bismuth oxyselenide (I4/mmm, #139), [100] axis strained uniaxially by -0.75% by LAK (remark: doubtful: the result may have an error that comes from the set-up or the analysis) -> CBM effective mass 0.20 m₀ [expt.: unstrained Bi2O2Se (tetragonal anti-ThCr2Si2 type, I4/mmm): electron mass = 0.17 m_e (single crystal, in the basal plane, Shubnikov-de Haas)]
MgZnSn2As4 (Aem2) by mBJ -> CBM effective mass 0.08 m₀
CIN (P4/nmm), on the lattice of CBrN by rVV10 (remark: doubtful) -> CBM effective mass 1.47 m₀
PbSnTe2 (P-1, #2) by rev-vdW-DF2 -> CBM effective mass 0.18 m₀